Simulation summary

At the HSE06 level, YAgO2 (space group P63/mmc) shows a calculated VBM–CBM gap of 2.67 eV. At the HSE06 level, rhombohedral Zn₄TeCl₆ (space group R3, No. 146) shows a calculated VBM–CBM gap of 4.66 eV. According to r2SCAN+rVV10, averaged at 300 K, orthorhombic TlVO₃ (thallium metavanadate) (space group Pbcm, No. 57) has a mean hole effective mass m_h* of 2.09 m0. According to DD-RSH-CAM with spin-orbit coupling, tetragonal Sr₃PbS₄ (space group I4/mmm, No. 139) has a calculated excess of the smallest direct bandgap over the fundamental bandgap at the DD-RSH-CAM level of 0.00 eV. According to r²SCAN, monoclinic InGa₁₁B₄O₂₄ (space group Pm, No. 6) has a formation enthalpy of -2.17 eV per atom. At the PBEsol level, trigonal Sc₂TiN₃ (space group P-3m1, No. 164) shows a theoretical density of 4.78 g/cm³ and a density of states at the Fermi level of 0.21 per eV per atom. At the HSE06 level, orthorhombic KLuMg(CN₂)F₄ (space group Pnma, No. 62) shows a calculated minimum vertical gap between the valence and conduction bands of 5.84 eV. At the r2SCAN+rVV10 level, rhombohedral KTa(BO₃)₂ (space group R-3, No. 148) shows a net magnetization of 0.00 μ_B/atom. At the r2SCAN+rVV10 level, rhombohedral Bi₂MgI₂ (space group R-3m, No. 166) shows a theoretical density of 6.25 g/cm³, an energy relative to competing phases of 49 meV per atom and a cohesive energy per atom of 2.65 eV per atom. According to r2SCAN+rVV10, ThSbN (space group I4/mmm) has a planar-surface α_s of 45 %, a −Re(ε)/Im(ε) at a wavelength of 633 nm of 0.45 and an optical reflectance for 633 nm light of 60 %. According to r²SCAN, Ru2Be3 (space group P4/mbm) has a calculated VBM–CBM gap of 0.00 eV. At the r²SCAN level, trigonal AcAlGe₂ (space group P-3m1, No. 164) shows a net magnetization of 0.00 μ_B/atom. According to PBEsol, orthorhombic HfWB₂ (space group Amm2, No. 38) (wavelength: 633, thickness: 10) has a smallest principal plasma frequency ħω_p of 2.89 eV, an ω_p,mid/ω_p,max (principal values) of 0.93, an optical reflectance for 633 nm light of 58 %, a −Re(ε)/Im(ε) at a wavelength of 633 nm of 0.00, a CIELAB L* of 78 and a CIE a* of 0.00. At the r2SCAN, from the Fermi surface level, rhombohedral LiPtH₂ (space group R-3m, No. 166) shows an average plasma frequency of 5.59 eV. At the r²SCAN level, monoclinic PtP₂ (platinum diphosphide) (space group C2/c, No. 15) shows a calculated minimum vertical gap between the valence and conduction bands of 0.50 eV. At the G0W0 with spin-orbit coupling level, rhombohedral Sr₂LuSbO₆ (space group R-3, No. 148) shows a calculated VBM–CBM gap of 6.06 eV. At the PBEsol level, tetragonal Nb₃Bi₂ (space group I4/mmm, No. 139) shows a logarithmically averaged phonon energy ħω_log of 10.0 meV, a clean-limit London penetration depth of 58 nm, a superconducting coherence length in the clean limit of 430 nm, a spread of SC gap Δ(k) over the FS of 44 % and a λ⟨ω²⟩ of 122 meV². According to an optimally tuned hybrid (PBE-based), triclinic K₂TlAs₅S₉ (space group P1, No. 1) has a tuned short-range Hartree–Fock exchange fraction of 31.2 % and a spread of the Wannier function used for tuning of 2.16 Å². According to phonons alone in r2SCAN, at 300 K, cubic LaMgZn₂ (space group Fm-3m, No. 225) has a r2SCAN electron mean free path at 300 K of 8.1 nm. At the HSE06+D3 level, trigonal Bi₃TeBr₇ (space group P3m1, No. 156) shows a net magnetization of 0.00 μ_B/atom. According to r²SCAN, cubic Sc₂TcCo (space group Fm-3m, No. 225) has a theoretical density of 6.26 g/cm³, an energy relative to competing phases of 136 meV per atom, a cohesive energy per atom of 4.90 eV per atom and a density of states at the Fermi level of 0.60 per eV per atom. At the r2SCAN, of the electrons alone, at long wavelengths level, rhombohedral TlPd₂Se₃ (space group R-3m, No. 166) shows a birefringence of 0.505 and an optical refractive index of 4.130. According to r²SCAN, monoclinic NaLaCd₂O₄ (space group C2/c, No. 15) has a m*_DOS,e of 0.37 m0, an effective electron mass m_n* in the direction of lowest mass of 0.35 m0, a maximum directional electron effective mass of 0.43 m0, a CB to CB+1 separation ΔE at the CBM k-point of 2.83 eV, a density of states effective mass of holes m_dh of 3.39 m0 and a minimum eigenvalue of the hole effective-mass tensor of 1.32 m0. According to r²SCAN, monoclinic RbLiHfTe₃ (space group P2₁/m, No. 11) has a formation enthalpy of -1.16 eV per atom. At the r²SCAN level, tetragonal Ba₂CuIrN₂ (space group P4₂/mnm, No. 136) shows a net magnetization of 0.00 μ_B/atom. According to derived from perturbation theory for the dielectric response (r2SCAN), Hg2Sn3S8 (space group C2/m) has a largest principal refractive index of 2.93 and a mean Born effective charge Z* of tin of 4.08 e. At the PBEsol level, trigonal SrAuSiH (space group P3m1, No. 156) shows a temperature coefficient of the phonon-limited resistivity at 300 K of 0.41 % per K. When Ca3WO6 (P21/c) is measured, the volume is 12.91 Å³/atom (diffraction). According to r²SCAN, Ca3WO6 (space group R3) has a cell volume per atom of 13.3 Å³/atom. At the HSE06 level, monoclinic KPO₃ (potassium metaphosphate) (space group P2₁/c, No. 14) shows a calculated minimum vertical gap between the valence and conduction bands of 7.30 eV. According to r2SCAN+rVV10, tetragonal NaAl₅Ge (space group P4/nmm, No. 129) has a theoretical density of 3.05 g/cm³, an energy relative to competing phases of 43 meV per atom, a cohesive energy per atom of 3.48 eV per atom and a density of states at the Fermi level of 0.29 per eV per atom. According to PBEsol, tetragonal InThTe (space group P4/nmm, No. 129) has a cell volume per atom of 28.4 Å³/atom. According to r2SCAN, of the electrons alone, at long wavelengths, monoclinic RbKI₂Br₄ (space group P2/m, No. 10) has a birefringence of 1.079 and an optical refractive index of 2.051.